In2Te2BrI in Cm | PET-OMat-S+D3(BJ) (machine-learned potential) | volume per atom: 36.6 Å³ per atom
GeMgO$_4$Rb$_2$ in I$\bar{4}$, no. 82 | DFT (PBEsol) | volume per atom: 16.5 Å³ per atom
IrNiRhW in I$\bar{4}$m2, no. 119 | r2SCAN meta-GGA | volume per atom: 13.5 Å³ per atom
NbTiZn$_2$ in P4/mmm, no. 123, -1% uniaxial strain parallel to [100] | HSE06 hybrid DFT | volume per atom: 15.6 Å³ per atom
Se$_8$Te$_3$W in R$\bar{3}$m, no. 166, P = 4 GPa | rVV10 | volume per atom: 25.7 Å³ per atom
AuSn2Sb in R-3m, +3% biaxial strain in the (0001) plane | HSE06 hybrid DFT | volume per atom: 25.9 Å³ per atom
Ba2V3O9 in P21, +0.75% uniaxial strain along [001] | DFT (PBEsol) | volume per atom: 14.7 Å³ per atom [observed: unstrained Ba2V3O9 (P21): volume = 14.70 Å³/atom (diffraction)]
B3 BeTe, +1% uniaxial strain parallel to [001] | r2SCAN meta-GGA | volume per atom: 22.8 Å³ per atom
AlAsGa$_4$N$_4$ in Imm2, no. 44 | PBEsol+SOC | volume per atom: 13.0 Å³ per atom
MgTaIr2 in Fm-3m | HSE06 hybrid DFT | volume per atom: 15.4 Å³ per atom
ordered Sr$_{1.5}$Ca$_{1.5}$Ag$_2$Zn in C2/m, no. 12 | DFT (PBEsol) | volume per atom: 26.1 Å³ per atom
chalcopyrite InLiTe$_2$ in I$\bar{4}$2d, no. 122 | PET-OMat-S (machine-learned potential) | volume per atom: 34.1 Å³ per atom
Ag$_2$GeS$_2$Te$_2$Zn in Fmm2, no. 42 | r2SCAN+SOC | volume per atom: 25.8 Å³ per atom
Br in R$\bar{3}$m, no. 166 | r2SCAN+D3(BJ) | volume per atom: 35.1 Å³ per atom [observed: Br (Cmce): volume = 32.99 Å³/atom (170 K, diffraction)]
AsSiV$_6$ in Pm$\bar{3}$, no. 200 | r2SCAN meta-GGA | volume per atom: 12.9 Å³ per atom
O$_4$PtRu in Cmmm, no. 65, biaxially strained by +1.2% in the (001) plane | SevenNet-0 (machine-learned potential) | volume per atom: 11.2 Å³ per atom
CrIr$_3$ in Pm$\bar{3}$m, no. 221, +2% uniaxial strain parallel to [111] | DFT (PBEsol) | volume per atom: 13.7 Å³ per atom
In$_2$PtRh in P4/mmm, no. 123 | DFT (PBEsol) | volume per atom: 16.8 Å³ per atom
MgLa2TiO6 in R-3 | r2SCAN meta-GGA | volume per atom: 12.1 Å³ per atom [observed: MgLa2TiO6 (P21/c): volume = 12.10 Å³/atom (diffraction)]
K$_2$NaNbO$_4$ in I$\bar{4}$, no. 82 | MACE-MPA-0 (machine-learned potential) | volume per atom: 20.1 Å³ per atom
ordered MoS$_{0.5}$SeTe$_{0.5}$ in Pm, no. 6, biaxially strained by +2% in the (001) plane | SevenNet-l3i5+D3(BJ) (machine-learned potential) | volume per atom: 20.8 Å³ per atom
GaGeN$_2$Ti$_4$ in P$\bar{6}$m2, no. 187 | SOGGA11 | volume per atom: 13.3 Å³ per atom
LaCuAl2Ga in I4mm, -1.5% biaxial strain in the (001) plane | r2SCAN+SOC | volume per atom: 19.0 Å³ per atom
Br$_2$Ca$_2$O$_2$Zn in C2/m, no. 12 | HSE06 hybrid DFT | volume per atom: 19.8 Å³ per atom